DFT results

According to r²SCAN, rock-salt ScS [Fm-3m] has a c44 of 37.91 GPa, an isotropically averaged Drude plasma energy of 6.686 eV, a ρ_0λ averaged over transport directions of 8.671 10⁻¹⁶ Ω m², a Poisson's ratio ν_H in the Hill approximation of 0.267, a polycrystalline longitudinal sound velocity of 7.166 km s⁻¹ and a transverse elastic wave velocity in the polycrystal of 4.042 km s⁻¹. According to GFN1-xTB (tight binding), Al2PAs [I-42d, tetragonal] has a c44 of 45.80 GPa, a Poisson's ratio ν_H in the Hill approximation of 0.289, a Vickers hardness predicted by an empirical model of 5.107 GPa, a polycrystalline longitudinal sound velocity of 6.067 km s⁻¹, a transverse elastic wave velocity in the polycrystal of 3.306 km s⁻¹ and a Debye temperature from elastic constants of 395.2 K. According to GGA-PBEsol, Li3Au [Fm-3m, cubic] has a c44 of 28.30 GPa and a Poisson's ratio ν_H in the Hill approximation of 0.368. At the PET-OMAD-S (machine-learned potential) level, CdHgSSe [P3m1, trigonal] shows a c44 of 11.94 GPa, a Poisson's ratio ν_H in the Hill approximation of 0.380, a polycrystalline longitudinal sound velocity of 3.308 km s⁻¹, a transverse elastic wave velocity in the polycrystal of 1.457 km s⁻¹ and a Debye temperature from elastic constants of 163.9 K. When CdF2 (fluorite, Fm-3m) is measured, the Poisson's ratio is 0.36 (295 K, Hill average of single-crystal constants, ultrasonic pulse). At the GGA-PBEsol level, CdF2 [P42/mnm, tetragonal] shows a c44 of 19.06 GPa and a Poisson's ratio ν_H in the Hill approximation of 0.389. As measured, Rh (Fm-3m) has a C44 of 184 GPa (single crystal), a Poisson's ratio of 0.26 (polycrystal, 295 K), a longitudinal speed of sound of 6.194 km/s (298 K), a transverse speed of sound of 3.47 km/s and a Debye temperature of 480 K (0 K). At the GGA-PBEsol level, Rh [Fm-3m, cubic] shows a c44 of 211.9 GPa, a Poisson's ratio ν_H in the Hill approximation of 0.254, a polycrystalline longitudinal sound velocity of 6.484 km s⁻¹, a transverse elastic wave velocity in the polycrystal of 3.724 km s⁻¹ and a Debye temperature from elastic constants of 516.7 K. Experimentally, Mg3Sb2 (P-3m1) has a longitudinal speed of sound of 3.794 km/s (polycrystal, resonant ultrasound spectroscopy), a transverse speed of sound of 1.98 km/s and a Debye temperature of 241 K (single crystal, calorimetric, T^3 term of low-temperature heat capacity). According to LDA, Mg3Sb2 [P-3m1, trigonal] has a c44 of 17.87 GPa, a Poisson's ratio ν_H in the Hill approximation of 0.312, a polycrystalline longitudinal sound velocity of 4.266 km s⁻¹, a transverse elastic wave velocity in the polycrystal of 2.228 km s⁻¹ and a Debye temperature from elastic constants of 252.7 K. Experimentally, GaP (F-43m) has a C44 of 70 GPa, a Poisson's ratio of 0.31 (single crystal), a Knoop hardness of 8.34 GPa, a longitudinal speed of sound of 6.33 km/s, a transverse speed of sound of 3.75 km/s and a Debye temperature of 450 K (zincblende, 0 K). At the GGA-PBEsol level, cubic GaP shows a c44 of 67.35 GPa, a Poisson's ratio ν_H in the Hill approximation of 0.242, a Vickers hardness predicted by an empirical model of 8.007 GPa, a polycrystalline longitudinal sound velocity of 6.120 km s⁻¹, a transverse elastic wave velocity in the polycrystal of 3.571 km s⁻¹ and a Debye temperature from elastic constants of 433.6 K. At the GGA-PBEsol level, LaZn [Pm-3m, cubic] shows a c44 of 39.79 GPa, a Poisson's ratio ν_H in the Hill approximation of 0.281, a polycrystalline longitudinal sound velocity of 3.642 km s⁻¹, a transverse elastic wave velocity in the polycrystal of 2.008 km s⁻¹ and a Debye temperature from elastic constants of 227.6 K. According to GGA-PBEsol, N-phase NaNbO3 has a c44 of 41.11 GPa, a maximum zone-centre vibrational frequency of the computational cell of 905.6 1/cm, a Poisson's ratio ν_H in the Hill approximation of 0.304, a polycrystalline longitudinal sound velocity of 6.422 km s⁻¹, a transverse elastic wave velocity in the polycrystal of 3.405 km s⁻¹ and a Debye temperature from elastic constants of 495.5 K. Experiment gives GaN (P63mc) a C44 of 105 GPa (298 K), a Poisson's ratio of 0.183 (298 K), a nanoindentation hardness of 15.5 GPa (wurtzite, 300 K), a longitudinal speed of sound of 7.799 km/s (single crystal, average of measured single-crystal elastic constants), a transverse speed of sound of 4.444 km/s (single crystal, average of measured single-crystal elastic constants) and a Debye temperature of 600 K (wurtzite). At the GFN1-xTB (tight binding) level, wurtzite GaN shows a c44 of 42.48 GPa, a Poisson's ratio ν_H in the Hill approximation of 0.270, a Vickers hardness predicted by an empirical model of 7.990 GPa, a polycrystalline longitudinal sound velocity of 5.599 km s⁻¹, a transverse elastic wave velocity in the polycrystal of 3.141 km s⁻¹ and a Debye temperature from elastic constants of 443.0 K. According to PET-MAD-S 1.6 (machine-learned potential), TaVSi [P3m1, trigonal] has a c44 of 79.47 GPa, a Poisson's ratio ν_H in the Hill approximation of 0.403, a polycrystalline longitudinal sound velocity of 4.801 km s⁻¹, a transverse elastic wave velocity in the polycrystal of 1.932 km s⁻¹ and a Debye temperature from elastic constants of 260.5 K. According to PET-OMat-S (machine-learned potential), IrAgNiAl3 [P4mm, tetragonal] has a c44 of 63.72 GPa, a Poisson's ratio ν_H in the Hill approximation of 0.319, a polycrystalline longitudinal sound velocity of 5.075 km s⁻¹, a transverse elastic wave velocity in the polycrystal of 2.616 km s⁻¹ and a Debye temperature from elastic constants of 360.8 K. At the PET-OMAD-S (machine-learned potential) level, CaSr2Bi2 [P-3m1, trigonal] shows a c44 of 17.92 GPa, a Poisson's ratio ν_H in the Hill approximation of 0.309, a polycrystalline longitudinal sound velocity of 2.865 km s⁻¹, a transverse elastic wave velocity in the polycrystal of 1.507 km s⁻¹ and a Debye temperature from elastic constants of 150.0 K. At the GGA-PBEsol level, Heusler LiNi2Sn shows a c44 of 79.39 GPa and a Poisson's ratio ν_H in the Hill approximation of 0.393. At the GGA-PBEsol level, In2GaPSb2 [I-4m2, tetragonal] shows a c44 of 34.47 GPa, a Poisson's ratio ν_H in the Hill approximation of 0.281, a Vickers hardness predicted by an empirical model of 4.044 GPa, a polycrystalline longitudinal sound velocity of 4.031 km s⁻¹, a transverse elastic wave velocity in the polycrystal of 2.225 km s⁻¹ and a Debye temperature from elastic constants of 239.3 K.